| Crystal | Space group | Case | Functional | Remark | Result | measured |
|---|---|---|---|---|---|---|
| (100) V₁₁Ge₈ surface | Pnma, No. 62 | - | r²SCAN | - | H adsorption energy (r2SCAN) -0.94 eV; Cl adsorption energy (r2SCAN) -1.98 eV; E_ads(H) − E_ads(Cl) (r2SCAN) 1.05 eV | - |
| Nd2Ir2O7 | Fd-3m | - | r²SCAN | - | formation energy from the elements -2.19 eV/atom | - |
| (101̄) Ti₆CN₅ surface | C2/m, No. 12 | - | r²SCAN | - | specific surface energy 1.58 J/m² | - |
| BaC₄O₄ | I4/mcm, No. 140 | - | G0W0@r2SCAN | - | computed Eg^QP (G₀W₀) 5.56 eV | - |
| AlZnRb₂F₇ | Imma, No. 74 | - | a hybrid's calculation of manganese's light (HSE06 ΔSCF on r2SCAN+U's structure, scaled to measurement) | - | Mn²⁺ emission energy 2.377 eV | - |
| L12 Ni₃Mn | Pm3̄m, No. 221 | H interstitial (Hᵢ) | r²SCAN | - | single-atom hydrogen binding energy in the host 0.05 eV; V(host + one H atom) − V(host) 2.3 Å3 | - |
| CaMg2N2 | P-3m1 | neutral Mg vacancy, Mg-rich | r²SCAN | - | ΔEf 4.28 eV | - |
| Sn₂Ag₃ | Cmce, No. 64 | - | r2SCAN+rVV10 | - | net magnetic moment μ 0.00 Bohr magnetons per atom | - |
| IrMgO₄ | P2/c, No. 13 | - | HSE06 | - | mean atomic volume 10.8 Å³/atom | - |
| Sr2BiRuO6 | C2/m | (110) surface | r2SCAN+rVV10 | about 1.4 eV more on a face of like energy | semi-local DFT electron affinity (EA) 2.94 eV; depth of the valence band maximum below the vacuum level in semilocal DFT 3.58 eV | - |
| ordered ZnTe₀.₈₇₅Se₀.₁₂₅ | P4̄2m, No. 111 | - | r2SCAN+rVV10 | - | mean atomic volume 27.4 Å³/atom | - |
| NbNpO₄ | C2/c, No. 15 | - | HSE06, on the structure from r2SCAN | - | ε∞ 5.71 | - |
| NiSi | Pmmn, No. 59 | germanium dissolved at low concentration | r²SCAN | - | solution energy of Ge 0.56 eV; enthalpy of dissolution per Ge atom at saturation 0.56 eV; relaxation volume of the Ge solute 2.8 Å3 | - |
| NbCs₂F₆ | P3̄m1, No. 164 | - | r²SCAN | - | bulk modulus 26 GPa | - |
| CuV2O6 | P-1 | - | r2SCAN+U | the magnetic order is undecided | maximum magnetic moment on an individual atom 0.65 μB; magnetization 0.00 T; FM stabilisation energy against the most favourable competing order 0.0 meV per magnetic atom | ordered moment = 0.7 μB (triclinic, for Cu, 0 K, powder neutron diffraction with NMR extrapolation) |
| HfCu₂Ca₂S₅ | C2/m, No. 12 | - | r²SCAN | - | smallest principal value of the conduction-band effective mass tensor 0.27 mₑ; electron effective mass in the heaviest direction 3.08 mₑ; interband spacing to the next-higher band at the electron band edge 1.76 eV; minimum CB to CB+1 separation ΔE_min around the CBM 1.66 eV; absolute CBM offset between spin channels 0.00 eV; mh* along the lightest direction 0.45 mₑ | - |
| Ba₄SbCl₅ | Immm, No. 71 | - | r²SCAN | - | bulk modulus 26 GPa | - |
| ScBiSe₃ | Pnma, No. 62 | - | r2SCAN+rVV10 | - | crystal density 6.15 g/cm3; E_hull (compound itself excluded from the hull) 17 meV atom⁻¹; cohesive energy Ec 4.16 eV/atom | - |
| (110) SrO₂ surface | Immm, No. 71 | - | r²SCAN | - | specific surface energy 0.51 J/m² | - |
| ZrGe | Cmcm | - | RPA on RPBE's orbitals, for r2SCAN's lowest face | - | surface energy γ (RPA) 1.51 J/m² | - |
| (112) Bi₂SnZn surface | I4̄2d, No. 122 | - | r²SCAN | - | specific surface energy 0.45 J/m² | - |
| W₂LiO₆ | Immm, No. 71 | - | r²SCAN | - | mean atomic volume 11.4 Å³/atom | - |
| (011̄5) Ni₃Gd surface | R3̄m, No. 166 | - | r²SCAN | perhaps lowered by a distortion | specific surface energy 1.67 J/m² | - |
| Au₂Cs₃ | Pnma, No. 62 | - | r²SCAN | - | crystal density 5.42 g/cm3; E_hull (compound itself excluded from the hull) 28 meV atom⁻¹; cohesive energy Ec 2.05 eV/atom; N(EF) 0.83 per eV per atom | - |